MoSnSi in P3_212
functional: DFT-PBEsol
C33: 339.1 GPa
C44: 102.8 GPa

NaAsSe2 in R-3m
functional: DFT-PBEsol
C33: 66.22 GPa
C44: 25.47 GPa
Voigt-Reuss-Hill Poisson ratio ν_VRH: 0.245
longitudinal sound velocity vl (polycrystalline): 4.169 km s⁻¹
polycrystalline transverse sound velocity: 2.422 km s⁻¹
elastic Debye temperature θD: 282.9 K

NbWTe4 in P-6m2
functional: rVV10
C33: 47.59 GPa
C44: 14.68 GPa
Voigt-Reuss-Hill Poisson ratio ν_VRH: 0.251

GaTaO4 in I41/amd
functional: DFT-PBEsol
C33: 509.1 GPa
C44: 77.97 GPa
Voigt-Reuss-Hill Poisson ratio ν_VRH: 0.349
longitudinal sound velocity vl (polycrystalline): 6.749 km s⁻¹
polycrystalline transverse sound velocity: 3.250 km s⁻¹
elastic Debye temperature θD: 488.9 K

wurtzite CdSe in P63mc
functional: AM05
C33: 78.77 GPa
C44: 12.71 GPa
Voigt-Reuss-Hill Poisson ratio ν_VRH: 0.361
longitudinal sound velocity vl (polycrystalline): 3.559 km s⁻¹
polycrystalline transverse sound velocity: 1.658 km s⁻¹
elastic Debye temperature θD: 180.8 K
expt.: C33 = 83.55 GPa (hexagonal, single crystal, 298 K), C44 = 13 GPa, Poisson's ratio = 0.37, longitudinal speed of sound = 3.68 km/s (polycrystal, 295 K, ultrasonic pulse-echo), transverse speed of sound = 1.622 km/s (polycrystal, 295 K, ultrasonic pulse-echo), Debye temperature = 180 K

Na3As-type K3As in P63/mmc
functional: DFT (LDA)
C33: 36.61 GPa
C44: 5.95 GPa
Voigt-Reuss-Hill Poisson ratio ν_VRH: 0.286
longitudinal sound velocity vl (polycrystalline): 3.411 km s⁻¹
polycrystalline transverse sound velocity: 1.866 km s⁻¹
elastic Debye temperature θD: 191.2 K

RbCdSb in P4/nmm, fixed KCdSb cell
functional: DFT-PBEsol
C33: 51.81 GPa
C44: 6.38 GPa
Voigt-Reuss-Hill Poisson ratio ν_VRH: 0.339
longitudinal sound velocity vl (polycrystalline): 2.926 km s⁻¹
polycrystalline transverse sound velocity: 1.443 km s⁻¹
elastic Debye temperature θD: 153.3 K

BaAg2S2 in P-3m1
functional: DFT (LDA)
C33: 122.1 GPa
C44: 13.36 GPa
Voigt-Reuss-Hill Poisson ratio ν_VRH: 0.367
longitudinal sound velocity vl (polycrystalline): 4.120 km s⁻¹
polycrystalline transverse sound velocity: 1.886 km s⁻¹
elastic Debye temperature θD: 225.2 K